Computed values

## zinc-blende AlAs [F-43m], +2.4% uniaxial strain along [001]
DFT-PBE results
lowest optical phonon at the zone centre (negative if imaginary): 341.2 cm⁻¹
mean electronic relative permittivity: 9.633
long-wavelength refractive index (mean over directions): 3.104
experiment: unstrained AlAs (F-43m): electronic permittivity 8.16; unstrained AlAs (zincblende, F-43m): refractive index 3.3 (about 540-590 nm where possible)

## C<sub>2</sub>NbSi [P3m1]
PET-OMat-S (machine-learned potential) results
lowest optical phonon at the zone centre (negative if imaginary): 40.79 cm⁻¹

## tetragonal O<sub>3</sub>PbTi [P4mm]
DFT-PBE results
lowest optical phonon at the zone centre (negative if imaginary): 94.90 cm⁻¹
mean electronic relative permittivity: 6.148
long-wavelength refractive index (mean over directions): 2.479
experiment: electronic permittivity 7 (300 K), refractive index 2.75 (tetragonal, at 589 nm)

## aluminum ruthenium iron oxide Al<sub>2</sub>RuFeO<sub>6</sub> [R3]
PET-OMat-S (machine-learned potential) results
lowest optical phonon at the zone centre (negative if imaginary): 166.5 cm⁻¹

## Cd<sub>3</sub>Hg<sub>3</sub>SeTe<sub>5</sub> [P3m1]
Stillinger-Weber (force field) results
lowest optical phonon at the zone centre (negative if imaginary): 21.69 cm⁻¹

## tin oxide SnO<sub>2</sub> [P6<sub>2</sub>22]
DFT-PBE results
lowest optical phonon at the zone centre (negative if imaginary): -90.25 cm⁻¹
mean electronic relative permittivity: 3.117
experiment: SnO2 (rutile, P42/mnm): electronic permittivity 4 (directional average)

## lithium gold phosphide Li<sub>2</sub>AuP [P6<sub>3</sub>/mmc], -1.2% isotropic strain within the (0001) plane
MACE-MPA-0 (machine-learned potential) results
lowest optical phonon at the zone centre (negative if imaginary): -34.72 cm⁻¹

## calcium zinc phosphide CaZn<sub>2</sub>P<sub>2</sub> [P-3m1]
DFT-PBEsol results
lowest optical phonon at the zone centre (negative if imaginary): 88.89 cm⁻¹

## PtS2 [P-3m1], +2% uniaxial strain along [1-100]
MACE-MPA-0+D3(BJ) (machine-learned potential) results
remark: doubtful: it relaxed to a cell whose proportions differ from the given one's by over 8%
lowest optical phonon at the zone centre (negative if imaginary): 272.2 cm⁻¹

## MgPbN2 [P3m1], at 12 GPa
SCAN results
lowest optical phonon at the zone centre (negative if imaginary): 96.46 cm⁻¹

## KO4I [I41/a]
MACE-MPA-0 (machine-learned potential) results
lowest optical phonon at the zone centre (negative if imaginary): 66.85 cm⁻¹

## FeCo<sub>2</sub>Ni intermetallic [Cmmm]
DFT-PBE results
lowest optical phonon at the zone centre (negative if imaginary): 125.0 cm⁻¹

## F<sub>2</sub>TaTe [P4/mmm]
WC results
lowest optical phonon at the zone centre (negative if imaginary): 59.62 cm⁻¹

## Pb<sub>2</sub>SSe [R-3m], +1.5% (0001) biaxial strain, out-of-plane dimension fixed
PET-MAD-S 1.6 (machine-learned potential) results
lowest optical phonon at the zone centre (negative if imaginary): 31.03 cm⁻¹

## strontium hafnium tin oxide Sr<sub>2</sub>HfSnO<sub>6</sub> [Fm-3m], under 6 GPa
MACE-MPA-0 (machine-learned potential) results
lowest optical phonon at the zone centre (negative if imaginary): -174.4 cm⁻¹

## zinc cadmium telluride ZnCd<sub>3</sub>Te<sub>4</sub> [P-43m], [110] axis strained by -3.6%, remaining dimensions unchanged
bond-order (force field) results
lowest optical phonon at the zone centre (negative if imaginary): 68.24 cm⁻¹

## cesium rubidium tin bromide CsRbSnBr<sub>6</sub> [F-43m]
PBE+D3(BJ) results
lowest optical phonon at the zone centre (negative if imaginary): 19.14 cm⁻¹

## In3GaP4 [Amm2], +1.12% shear strain between [100] and [010]
DFT-PBEsol results
lowest optical phonon at the zone centre (negative if imaginary): 51.37 cm⁻¹

## CoNa5O2S [#123], -1.5% biaxial strain parallel to (001), zero out-of-plane strain
MACE-MPA-0 (machine-learned potential) results
lowest optical phonon at the zone centre (negative if imaginary): 80.05 cm⁻¹

## PdIn [Pm-3m], -1.5% uniaxial strain along [001]
DFT-PBEsol results
lowest optical phonon at the zone centre (negative if imaginary): 143.5 cm⁻¹

## La<sub>2</sub>Ag<sub>4</sub>InGa intermetallic [R-3m]
PET-MAD-S 1.6 (machine-learned potential) results
lowest optical phonon at the zone centre (negative if imaginary): 30.98 cm⁻¹

## Cd<sub>4</sub>SSe<sub>2</sub>Te [Pm]
PET-MAD-S 1.6 (machine-learned potential) results
lowest optical phonon at the zone centre (negative if imaginary): 25.72 cm⁻¹

## Li<sub>4</sub>In<sub>2</sub>GaBi intermetallic [R-3m]
MACE-MPA-0 (machine-learned potential) results
lowest optical phonon at the zone centre (negative if imaginary): 42.93 cm⁻¹

## cubic F<sub>2</sub>Hg, under 10 GPa
PBE+D3(BJ) results
lowest optical phonon at the zone centre (negative if imaginary): 230.9 cm⁻¹